First-principles data

Calculations on the barium bismuth bromide Ba2BiBr (space group R-3m) (-3% biaxial strain in the (0001) plane) with PET-OMat-S (machine-learned potential) yield a volume per atom of 43.6 Å3/atom.

With HSE06+D3(BJ), we obtain for C2H4O2SSe (space group Pc) a volume per atom of 11.5 Å3/atom. Experimentally, C2H4O2SSe (Pc) has a volume of 11.87 Å³/atom (173 K, diffraction).

With PET-OMat-S (machine-learned potential), we obtain for ordered Ba0.25Ca0.75S (space group Cmmm) a volume per atom of 26.0 Å3/atom.

Calculations on LaOs4As12 (space group Im-3) (at 3 GPa) with PBEsol yield a volume per atom of 18.0 Å3/atom.

Calculations on Lu3Ru2Zn4 (space group C2/m) with HSE06 yield a volume per atom of 18.6 Å3/atom.

With rVV10, we obtain for CH3F2NOS (space group P-1) a volume per atom of 11.1 Å3/atom.

Calculations on C8H18N4O6 (space group P21/c) with PET-OMAD-S+D3(BJ) (machine-learned potential) yield a volume per atom of 8.0 Å3/atom. As measured, it has a volume of 8.67 Å³/atom (100 K, diffraction).

With r2SCAN, we obtain for Rb3TaSe3Te (space group Cmc2_1) a volume per atom of 38.4 Å3/atom.

With EAM (force field), we obtain for intermetallic Mo2W2PdPt7 (space group Pmm2) (-1.5% biaxial strain in the (001) plane) a volume per atom of 15.6 Å3/atom.

Calculations on ordered HfZrMo0.75W0.25Ir (space group P-43m) (-1.5% biaxial strain in the (001) plane) with PET-MAD-S 1.6 (machine-learned potential) yield a volume per atom of 17.4 Å3/atom.

With PBEsol, we obtain for the lithium gallium carbide LiGaC (space group P6_3/mmc) a volume per atom of 12.1 Å3/atom.

Calculations on InAlBAs3 (space group Pm) (Pm order with 67% unlike pairs) with PET-MAD-S 1.6 (machine-learned potential) yield a volume per atom of 21.2 Å3/atom.

With rVV10, we obtain for BiSb3Se3 (space group R-3m) a volume per atom of 30.3 Å3/atom.

With r2SCAN+D3(BJ), we obtain for TiSe2 (space group R-3m) (+0.8% biaxial strain in the (0001) plane) a volume per atom of 22.7 Å3/atom. When unstrained TiSe2 (P-3m1) is measured, the volume is 21.80 Å³/atom (diffraction).

Calculations on the titanium chromium tin oxide Ti5CrSn2O (space group Cm) with r2SCAN yield a volume per atom of 15.4 Å3/atom.

Calculations on intermetallic Fe6PtPd (space group Fm-3m) (+1.5% uniaxial strain along [001]) with MS2 yield a volume per atom of 12.8 Å3/atom.

Calculations on Nb3GeO6 (space group P6_322) with r2SCAN yield a volume per atom of 13.2 Å3/atom.

Calculations on C14H10Br2 (space group P2_1/c) with rVV10 yield a volume per atom of 11.1 Å3/atom. In the lab, C14H10Br2 (P21/c) shows a volume of 11.83 Å³/atom (293 K, diffraction).

Calculations on HfSn3O8 (space group C222) with r2SCAN yield a volume per atom of 13.7 Å3/atom.

With PET-OMat-S (machine-learned potential), we obtain for Na2PbSiSe4 (space group I-42m) a volume per atom of 28.0 Å3/atom.

With HSE06, we obtain for Li2CdSiS2Te2 (space group C2) a volume per atom of 25.0 Å3/atom.

Calculations on the barium manganese oxide Ba2MnO3 (space group P-3m1) (at 8 GPa) with HSE06 yield a volume per atom of 15.9 Å3/atom. In experiments on Ba2MnO3 (Cc) at ambient pressure, the volume is 17.88 Å³/atom (diffraction).

With PET-OMat-S (machine-learned potential), we obtain for ordered SrTe0.75S0.25 (space group Pm-3m) (+2% uniaxial strain along [001]) a volume per atom of 36.2 Å3/atom.

With PBEsol, we obtain for RuCoGe2Si2 (space group R-3m) a volume per atom of 14.5 Å3/atom.

Calculations on the rubidium scandium oxide RbScO2 (space group R-3m) with optB88-vdW yield a volume per atom of 14.8 Å3/atom. Experiment gives RbScO2 (P63/mmc) a volume of 14.63 Å³/atom (diffraction).

With r2SCAN, we obtain for ordered Be2Hf0.25Ti0.75 (space group Fmmm) a volume per atom of 11.8 Å3/atom.

Calculations on BaCr2O5 (space group Pmmn) (+3% uniaxial strain along [001]) with MACE-MPA-0 (machine-learned potential) (remark: doubtful: this method may have relaxed the cell to another structure than the given one) yield a volume per atom of 15.2 Å3/atom.

Calculations on the hafnium gallium germanide Hf6Ga2Ge (space group P4/mmm) with r2SCAN yield a volume per atom of 21.7 Å3/atom.

Calculations on Ge2PbS3 (space group P-3m1) with LDA yield a volume per atom of 21.0 Å3/atom.

Calculations on the zirconium palladium silicide ZrPdSi (space group P-62m) with PBEsol yield a volume per atom of 16.1 Å3/atom.

With HSE06, we obtain for Rb2SnH5F (space group I4mm) (+1.5% uniaxial strain along [100]) a volume per atom of 18.1 Å3/atom.

With r2SCAN, we obtain for Sc3Ga2Al2N7 (space group R3m) (-1.2% uniaxial strain along [11-20]) a volume per atom of 9.9 Å3/atom.